Crystal	Space group	Functional	Result	lab value
Au2Pt8Ni	No. 12	DFT-r2SCAN	field gradient Vzz (Ni) 3.17 ×10²¹ V/m²; field gradient's asymmetry (Ni) 0.86; quadrupole coupling size (Ni) 12.4 MHz; highest NQR line (Ni) 6.92 MHz	-
GaMnCu2Se4	No. 82	DFT-r2SCAN	bulk modulus 65 GPa	-
Ga2Ru2SrC	No. 123	DFT-r2SCAN	reflectance (450 nm) 42 %; reflectance (550 nm) 47 %; reflectance (633 nm) 53 %; reflectance (650 nm) 54 %	-
MgYLa2N	No. 123	r²SCAN+rVV10	states at the Fermi level per eV per atom of its element (La 5d) 1.29; states at the Fermi level per eV per atom of its element (La 4f) 0.077; states at the Fermi level per eV per atom of its element (Y 4d) 0.83; states at the Fermi level per eV per atom of its element (N 2p) 0.045	-
La2ZnGe3	Fmmm	DFT-r2SCAN	interband ε2 (3 eV) 14; interband ε2 (5 eV) 7.8	-
La3Sc2Ge3	P63/mcm	DFT-r2SCAN	volume 26.3 Å³/atom	-
AgInGe2O6	C2/c	r²SCAN with spin–orbit coupling	valence spin splitting 0.00 meV; valence spin splitting coefficient α 0.00 eV Å; conduction spin splitting 0.00 meV; conduction spin splitting coefficient α 0.00 eV Å	-
GdCI	No. 12	r²SCAN+rVV10	plasma frequency 1.92 eV; rms Fermi velocity 4.30 ×10⁵ m/s; resistivity times mean free path 62.5 ×10⁻¹⁶ Ω m²; lowest plasma frequency 0.24 eV; highest plasma frequency 2.70 eV; resistivity times mean free path along best axis 34.1 ×10⁻¹⁶ Ω m²	-
Mg2CaSe3	No. 71	DFT-r2SCAN	bulk modulus 60 GPa	-
C10H8N2O	P-1	r²SCAN+rVV10	volume 9.8 Å³/atom	volume = 10.71 Å³/atom (294 K, diffraction)
Co6HfLaB4	No. 47	DFT-r2SCAN	states at Fermi level with spin-orbit coupling 0.21 per eV per atom; cohesive energy with spin-orbit coupling 5.57 eV/atom	-
BaLaAg2Sb2	P-3m1	r²SCAN+rVV10	states at the Fermi level per eV per atom of its element (Ba 5d) 0.59; states at the Fermi level per eV per atom of its element (La 5d) 1.48; states at the Fermi level per eV per atom of its element (La 4f) 0.13; states at the Fermi level per eV per atom of its element (Ag 4d) 0.035; states at the Fermi level per eV per atom of its element (Sb 5s) 0.005; states at the Fermi level per eV per atom of its element (Sb 5p) 0.13	-
IrCoSrAs2	No. 119	DFT-r2SCAN	states at the Fermi level 0.43 per eV per atom	-
Tl2SI6	No. 225	r²SCAN+rVV10 shifted to the HSE06 gap	direct absorption at 589 nm 28 per μm; efficiency of an ideal solar cell 0.5 μm thick by direct absorption 17.5 %	-
Ni2ScSiH	No. 63	DFT-r2SCAN	volume 11.4 Å³/atom	-
Sc6RuIn2	P-62m	DFT-r2SCAN	field gradient Vzz (Ru) 11.2 ×10²¹ V/m²; field gradient's asymmetry (Ru) 0.00; quadrupole coupling size (Ru) 125 MHz; highest NQR line (Ru) 37.4 MHz; field gradient Vzz (In) 18.1 ×10²¹ V/m²; field gradient's asymmetry (In) 0.00	-
PtY2Ge	No. 11	DFT-r2SCAN	bulk modulus 96 GPa	-
PaHTeSe	R3m	r²SCAN+rVV10	field gradient Vzz (Te) -0.38 ×10²¹ V/m²; field gradient's asymmetry (Te) 0.00; field gradient Vzz (Se) 2.49 ×10²¹ V/m²; field gradient's asymmetry (Se) 0.00	-
Pt5Ca2Ge3	No. 72	DFT-r2SCAN	colour CIELAB (L*) 76; colour CIELAB (a*) 3; colour CIELAB (b*) 5; colour CIELAB (C*) 6	-
Cs3NpSn2Te6	C2/m	r²SCAN+rVV10	field gradient Vzz (Sn) -1.02 ×10²¹ V/m²; field gradient's asymmetry (Sn) 0.19	-
Zr4SiC2S	No. 187	DFT-r2SCAN	formation energy -1.18 eV/atom	-
AgK2Br4	No. 123	DFT-HSE06	calculated least direct gap 1.24 eV	-
HgLa2I6	No. 162	r²SCAN+rVV10	electron density of states mass 11 m_e; effective density of conduction states at 300 K 9.1e+20 per cm³; distance to the next conduction band 0.00 eV; hole mass 0.81 m_e; hole density of states mass 0.77 m_e; effective density of valence states at 300 K 1.7e+19 per cm³	-
Pd2Co2O7	No. 227	r²SCAN+U	formation energy -0.72 eV/atom	-